Calculated properties

Task: estimate the G0W0 with spin-orbit coupling result for niobium dioxide in I4_1/a, no. 88.
Answer: calculated energy band gap 0.99 eV
Measurements on NbO2 (distorted rutile, body-centred tetragonal, I41/a) find a band gap of 0.88 eV (film, resistance versus temperature).